crystal; symmetry; theory; volume per atom [A^3/atom]; lab value
MnO; P42/mnm; r2SCAN; 13.5; MnO (Fm-3m): volume = 11.02 Å³/atom (diffraction)
Ca3Ni; Pnma, No. 62; PBE; 30.2; -
Fe2S4TlV; Cm, No. 8; r2SCAN+rVV10; 24.4; -
Hg2I6Pb; C2/m, No. 12; r2SCAN+rVV10; 39.5; -
FOV; P213, No. 198; r2SCAN+rVV10; 9.8; -
MnSn; P4/mmm, No. 123; r2SCAN; 19.9; -
UMn2Ge2; I4/mmm; PBE; 16.6; volume = 17.12 Å³/atom (diffraction)
Ca5La2N10; C2/m, No. 12; r2SCAN; 14.8; -
MnSe; Pm-3m, No. 221; PBE; 17.1; MnSe (P63mc): volume = 24.70 Å³/atom (diffraction)
I2KTl; Cm, No. 8; r2SCAN; 48.1; -
HgSiTe4Tl2; C222, No. 21; r2SCAN+rVV10; 32.5; -
CuSbSe2; Cmc21; optB86b-vdW; 24.5; -
cubic In2S4Zn; Fd-3m, No. 227; HSE06+D3; 20.8; volume = 21.21 Å³/atom (diffraction)
Mn2O3; Pmma, No. 51; r2SCAN; 10.0; Mn2O3 (Ia-3): volume = 10.44 Å³/atom (diffraction)
CoMg2Mn3O6; C2/m, No. 12; r2SCAN+U; 10.2; -
LiO2Sc; R-3m, No. 166; r2SCAN; 10.1; -
Cu9Na6O32P8; P-1, No. 2; r2SCAN; 11.4; volume = 11.40 Å³/atom (diffraction)
AlHgInTe4; I-4, No. 82; r2SCAN; 34.4; -
ClI3Pd; Cc, No. 9; r2SCAN+rVV10; 32.5; -
F6GaRbTl2; Fm-3m, No. 225; r2SCAN; 18.1; -
CsFeGeO4; C2, No. 5; r2SCAN+U; 18.9; -
AgSbSc2Te2; P3m1, No. 156; PBE; 28.3; -
BiCl3; P-1, No. 2; r2SCAN+D4; 28.6; BiCl3 (Pna21): volume = 27.58 Å³/atom (diffraction)
Cs2ScTlH6; Fm-3m; r2SCAN; 19.9; -
Ba4In2O11Ti2; Fmm2, No. 42; HSE06; 15.1; -
GdLaPtTe3; Cmcm, No. 63; r2SCAN; 28.7; -
AsLaORu; P4/nmm, No. 129; r2SCAN+rVV10; 18.0; -
C2FeO6Zn; R-3, No. 148; r2SCAN+U; 9.6; -
Ca2Se4Si; Pnma, No. 62; HSEsol; 27.7; -
AgCsF5; P4/nmm, No. 129; r2SCAN+rVV10; 18.2; -
TlCuO; I4/mmm; r2SCAN; 18.8; -
gamma-Si3N4; Fd-3m; PBE; 8.4; Si3N4 (P63/m): volume = 10.39 Å³/atom (150 K, diffraction)